Crystal  Symmetry  System  Method  Remark  Result  experimental value
As2SbTe2S  P-3m1  -  r²SCAN  -  formation energy from the elements 0.2 eV atom⁻¹  -
InAl3P2As2  Pmm2  +1.6% uniaxial strain along [100], other dimensions held  PBEsol+D3  -  electron effective mass m* 0.33 m₀  -
lithium copper indium telluride (LiCuIn2Te4)  I-4  +3% biaxial strain in the (001) plane, other dimensions held  GLLB-SC  -  computed band gap Eg 1.2 eV  -
intermetallic FeCoPtNi  Pmmm  +1.6% biaxial strain in the (010) plane, other dimensions held  optB88-vdW  -  D(E) averaged from about 0.2 eV below to about 0.2 eV above EF 0.765 states/eV per atom; average Fermi velocity 3.497 10⁵ m/s; spin polarization P close to the Fermi level -53.86 %; max. atomic spin moment ms 2.970 Bohr magnetons; E_strained − E_unstrained 8.425 meV atom⁻¹; mean biaxial stress (tension positive) 6.837 GPa  -
CaH12O6I2  P321  on the lattice of CaH12O6Br2  LAK  doubtful  mh* (harmonic average over directions) 0.805 m₀  -
intermetallic AuCd  P-6m2  -  CHGNet 0.3.0 (machine-learned potential)  doubtful: it relaxed to a cell whose proportions differ from the given one's by over 8%  volume 20 Å^3/atom  AuCd (Pm-3m): volume 18.30 Å³/atom (diffraction)
hafnium titanium nitride (HfTiN2)  P4/nmm  -  PBE  -  formation energy from the elements -1.7 eV atom⁻¹  -
intermetallic TaCo4Al  P-3m1  no spin  PBEsol  -  volume 12 Å^3/atom  -
Cr2SbTe2  P63/mmc  -  HSE06  -  computed band gap Eg 0.0 eV  -
15R-SiC  -  -  PBE  -  cell length a 3.095 Å; c 37.97 Å; calculated density 3.171 g/cm3; average nearest-neighbor distance 1.895 Å  a = 3.073 Å (15R), density 3.21 g/cm³ (15R)
intermetallic Mo4Ag  I4/mmm  -  PBEsol  -  formation energy from the elements 0.3 eV atom⁻¹  -
CsGeCl3  R3m  -  MACE-MPA-0 (machine-learned potential)  -  K0 9 GPa  -
GeS  R3m  -  r2SCAN+rVV10  -  volume 20 Å^3/atom  GeS (Pnma): volume 20.48 Å³/atom (diffraction)
WMoS6  Pmma  -  PET-OMAD-S (machine-learned potential)  doubtful: it relaxed to a cell whose proportions differ from the given one's by over 8%; without LO-TO splitting  ω_max(Γ) 528 1/cm  -
copper aluminum chromium sulfide (CuAlCr4S8)  F-43m  +1.5% biaxial strain in the (001) plane  PBE  -  max. atomic spin moment ms 2.680 Bohr magnetons; E_strained − E_unstrained 3.467 meV atom⁻¹; mean biaxial stress (tension positive) 2.066 GPa  unstrained CuAlCr4S8 (F-43m): ordered moment 2.2 μB (for Cr, 2 K, powder neutron diffraction)
Ge2N2O  Imm2  -1.5% uniaxial strain along [010]  HSE06@PBE  -  computed band gap Eg 3.9 eV  -
SrSnBr4  P4/nmm  at 2 GPa  rVV10  -  electron effective mass m* 0.48 m₀  -
In3GaSe3S  -  two-dimensional (2D) nanosheet, -0.75% biaxial strain in its plane  r²SCAN  doubtful  ionisation energy 6.3 eV  -
hcp Ag  -  -  PBEsol  -  calculated density 10.76 g/cm3; average nearest-neighbor distance 2.852 Å; cell length a 2.852 Å; c 4.728 Å; Ag-site bond length averaged over the 12 nearest neighbours 2.866 Å  a = 2.93, c = 4.79 Å (diffraction); Ag (phase not stated): density 10.5 g/cm³ (293 K, cubic)
cubic perovskite YAlO3  -  -  GW (G0W0 from PBE)  -  computed direct gap Eg,dir 5.253 eV  -
Fe2In  Cmmm  -  revPBE  not the ground state  magnetization M 0.0 μB/atom  -
Sn2CO6  C222  -  PBEsol+D3  -  electron effective mass m* 0.40 m₀  -
LaYAl2O6  R32  at 8 GPa  PBE  -  volume 10 Å^3/atom  -
zinc-blende AgCl  -  -  PBEsol  -  Hill-averaged shear modulus GH 2.33 GPa; E_Hill 6.85 GPa; second-order elastic constant C11 40.83 GPa; second-order elastic constant C12 38.63 GPa; second-order elastic constant C44 3.82 GPa  AgCl (Fm-3m): shear modulus 7.1 GPa, Young's modulus 20 GPa